Calculated properties

With HSE06, we obtain for Fe1 Hf3 Sb2 Zr3 in P$\bar{6}$2m a calculated band-gap energy of 0.00 eV.

With PBEsol, we obtain for Ta2Hf3CrN6 in C2/m (on the lattice of Ta2W3CrN6) a density of states N(E) averaged over approximately E$_{F}$ ± 0.4 eV of 0.374 states/eV per atom.

Calculations on Al1 Ge1 La1 Pt1 in Cmcm (uniaxially strained by +2% along [010]) with r2SCAN yield a density of states N(E) averaged over approximately E$_{F}$ ± 0.2 eV of 0.569 states/eV per atom, a strain-induced change in total energy of 1.893 meV/atom and a uniaxial stress (+ tensile, − compressive) of 1.397 GPa.

Calculations on Cu1 Sn2 in Fm$\bar{3}$m with HSE06 yield a bulk modulus of 67 GPa.

Calculations on Ca1 O3 Ti1 in Amm2 with MGGAC yield a directionally averaged hole effective mass (harmonic mean) of 1.278 m_e.

With PET-OMat-S (machine-learned potential), we obtain for Mn1 Pt2 Zr1 in Pmmm ((001) in-plane biaxial strain of -0.5%) (remark: not the ground state) a V/N of 15.9 Å³/atom.

With r2SCAN, we obtain for Mo4AlGeC2 in P-6m2 (-2.4% biaxial strain in the (10-10) plane) a cell length c of 12.68 angstrom, a density ρ of 8.148 g cm⁻³, a nearest-neighbor distance averaged over all atoms of 2.242 angstrom, a min. Mo–1NN distance of 2.088 angstrom, a maximum first-shell bond length around molybdenum of 2.147 angstrom and an out-of-plane strain normal to (10$\bar{1}$0) of 2.229 %.

With rVV10, we obtain for C$_{12}$H$_{14}$N$_{2}$O$_{2}$Te$_{4}$ in P2$_{1}$/c (remark: without LO-TO splitting) a highest phonon wavenumber at q = 0 (without LO–TO splitting) of 3037 1/cm.

With HSE06, we obtain for Fe2 Nb1 Pd8 in C2/m a density of states N(E) averaged over approximately E$_{F}$ ± 0.4 eV of 0.400 states/eV per atom, a spin polarization P close to the Fermi level of -11.46 % and a highest spin moment of any atom of 3.546 Bohr magnetons.

Calculations on Ca5Bi2O2 in P4/mmm (+2.4% biaxial strain in the (001) plane) with HSE06 yield an absorption edge at α = 10 μm⁻¹ of 2.251 eV, a reflectance at 589 nm of 27.57 %, a real part of the complex refractive index at 589 nm of 3.169, an imaginary part of the refractive index at 589 nm of 0.349, a real part of the complex refractive index at 193 nm of 0.972 and an imaginary part of the refractive index at 193 nm of 1.677.

With mBEEF, we obtain for Cl1 F1 Na1 in I4/mmm ((110) in-plane biaxial strain of -1.6%) an electron effective mass m* of 1.12 m_e.

Calculations on O6 P1 Pt1 Tl1 in P312 with MACE-MPA-0 (machine-learned potential) yield a formation energy from the elements of -1.22 eV atom⁻¹.

Calculations on 87R-SiC in R3m (-0.75% uniaxial strain along [1-100]) with PBEsol yield a V/N of 10.3 Å³/atom. Experiment gives unstrained SiC (R3m) a volume of 10.36 Å³/atom (diffraction).

With HSE12s, we obtain for Co1 Ru3 Si5 W1 in P4mm ((001) in-plane biaxial strain of +2.4%) a V/N of 12.4 Å³/atom.

Calculations on Al6 Ti1 W1 in C2/m with WC (remark: doubtful: it includes the strain energy of another functional's geometry) yield a formation energy from the elements of -0.29 eV atom⁻¹.

Calculations on beta-Bi$_{2}$O$_{3}$ ((001) in-plane biaxial strain of -1%) with PET-OMAD-S (machine-learned potential) yield a strain-induced change in total energy of 0.713 meV/atom and a ⟨σ$_{∥}$⟩ (tension positive) of -0.711 GPa.

With HSE06, we obtain for Cr1 N6 Zr5 in C2/m (remark: not the ground state) a formation energy from the elements of -1.61 eV atom⁻¹.

With PBEsol+DMFT, we obtain for K2PdNiH6 in P-3m1 a long-time d-shell moment in the paramagnet (maximum over sites) of 0.027 Bohr magnetons, a largest instantaneous d-electron local moment of 0.965 Bohr magnetons and a QP mass enhancement of 1.029.

With PBEsol, we obtain for CaCePd2As2 in Pmma (-1.6% uniaxial strain along [001]) a cell parameter a of 7.666 angstrom, a lattice parameter b of 4.341 angstrom, a cell length c of 7.286 angstrom, a density ρ of 7.435 g cm⁻³, a nearest-neighbor distance averaged over all atoms of 2.659 angstrom and a min. Pd–1NN distance of 2.445 angstrom.

Calculations on Cu3 In2 Sn1 in Amm2 with r2SCAN yield a formation energy from the elements of 0.16 eV atom⁻¹.

Calculations on L12 Pt$_{3}$Sn in Pm$\bar{3}$m with SCAN yield a density of states N(E) averaged over approximately E$_{F}$ ± 0.2 eV of 0.294 states/eV per atom and an avg. Fermi velocity v$_{F}$ of 3.370 10⁵ m/s.

With LDA, we obtain for Co1 Cr3 in Pm$\bar{3}$n ([001] axis strained by +1.6%, remaining dimensions unchanged) a density of states N(E) averaged over approximately E$_{F}$ ± 0.2 eV of 1.637 states/eV per atom, a spin polarization P close to the Fermi level of -4.12 % and a highest spin moment of any atom of 0.411 Bohr magnetons.

With r2SCAN+D3(BJ), we obtain for C$_{3}$H$_{3}$N$_{3}$S$_{3}$ in P$\bar{1}$ (at 2 gigapascals) (remark: without LO-TO splitting) a highest phonon wavenumber at q = 0 (without LO–TO splitting) of 3319 1/cm.

With PBEsol, we obtain for Mg2Hg3Zn2S7 in R3m an electron effective mass m* of 0.10 m_e.